We ran r2SCAN+rVV10 on rhombohedral Cs3Pt2 (space group R-3c) and found that its density ρ is 8.40 g cm⁻³, its formation energy ΔEcp relative to the most competing phases is 17 meV atom⁻¹, its energy of cohesion is 3.04 eV/atom and its DOS at EF is 0.09 per eV per atom. Experimentally, Ba3Dy4O9 (R3) has a volume of 17.13 Å³/atom (diffraction). We ran PBE on Ba3Dy4O9 (space group R32) and found that its average volume per atom is 17.4 Å3/atom. We ran r2SCAN on rhombohedral YMg2Ni9 (space group R-3m) and found that its density ρ is 7.08 g cm⁻³, its formation energy ΔEcp relative to the most competing phases is -4 meV atom⁻¹, its energy of cohesion is 4.35 eV/atom and its DOS at EF is 0.67 per eV per atom. We ran PBE against the same mixture on orthorhombic Cs2RbCaF5 (space group Pmm2) (compare: mixture) and found that its PBE energy relative to the mixture of competing phases is 17 meV atom⁻¹. When orthorhombic La2In3Sn3 (space group Pmmm) is calculated with r2SCAN, the density ρ is 7.42 g cm⁻³, the formation energy ΔEcp relative to the most competing phases is 0 meV atom⁻¹, the energy of cohesion is 3.70 eV/atom and the DOS at EF is 0.50 per eV per atom. We ran r2SCAN on hexagonal Co12P7 (space group P-6) and found that its density ρ is 7.64 g cm⁻³, its formation energy ΔEcp relative to the most competing phases is 71 meV atom⁻¹, its energy of cohesion is 4.63 eV/atom and its DOS at EF is 0.41 per eV per atom. We ran r2SCAN on hexagonal Zr6RuAs2 (space group P-62m) and found that its density ρ is 7.41 g cm⁻³, its energy of cohesion is 5.95 eV/atom and its DOS at EF is 1.09 per eV per atom. As measured, RbCrI3 (C2) has a volume of 37.65 Å³/atom (diffraction). When hexagonal RbCrI3 (space group P63/mmc) is calculated with PBE, the average volume per atom is 39.4 Å3/atom. We ran r2SCAN on tetragonal Rb2FeVF6 (space group I4/mmm) and found that its average volume per atom is 14.5 Å3/atom. We ran r2SCAN on monoclinic CuPd4O5 (space group Pm) and found that its E_f is -0.62 eV/atom. When orthorhombic Rb2Co2O5 (space group Cmc21) is calculated with r2SCAN+U, the average volume per atom is 17.4 Å3/atom. When orthorhombic RaAg2SnTe4 (space group C2221) is calculated with r2SCAN+rVV10, the density ρ is 6.40 g cm⁻³, the formation energy ΔEcp relative to the most competing phases is 26 meV atom⁻¹ and the energy of cohesion is 3.30 eV/atom. We ran HSE06 on cubic ZnIr2Te4 (space group Fd-3m) and found that its computed Eg is 1.08 eV. We ran PBE on ullmannite-type IrSbS and found that its net magnetic moment μ is 0.00 μB per atom. Experimentally, Mn3O4 (I41/amd) has a formation enthalpy of -1387 kJ/mol (298 K). We ran PBE on α-trimanganese tetroxide and found that its E_f is -1.60 eV/atom. We ran HSE06 on monoclinic BeAlBO4 (space group Pc) and found that its net magnetic moment μ is 0.00 μB per atom. When orthorhombic YNiTl2 (space group Cmcm) is calculated with r2SCAN, the net magnetic moment μ is 0.00 μB per atom. When monoclinic Rb7Fe2F11 (space group C2/m) is calculated with r2SCAN+U, the density ρ is 3.95 g cm⁻³ and the formation energy ΔEcp relative to the most competing phases is 56 meV atom⁻¹. When rhombohedral Mn2FeVO6 (space group R3) is calculated with r2SCAN+U, the average volume per atom is 10.5 Å3/atom. We ran r2SCAN+U+rVV10 on orthorhombic WHI2 (space group Cmcm) and found that its E_f is -0.03 eV/atom. In the lab, TiF2 (Fm-3m) shows a volume of 11.42 Å³/atom (diffraction). When cubic titanium(II) fluoride (space group Fm-3m) is calculated with r2SCAN+U, the average volume per atom is 11.5 Å3/atom. We ran PBE on tetragonal Sm2Pt2Cd (space group P4/mbm) and found that its density ρ is 11.43 g cm⁻³, its formation energy ΔEcp relative to the most competing phases is 5 meV atom⁻¹ and its DOS at EF is 0.73 per eV per atom. We ran an optimally tuned hybrid (PBE-based, with a spin-orbit correction) on orthorhombic RbCa2InBr6 (space group Amm2) and found that its computed optimally tuned hybrid-functional separation between the lowest direct gap and the fundamental gap is 0.19 eV. When tetragonal Eu4As2O (space group I4/mmm) is calculated with r2SCAN, the E_f is -1.86 eV/atom.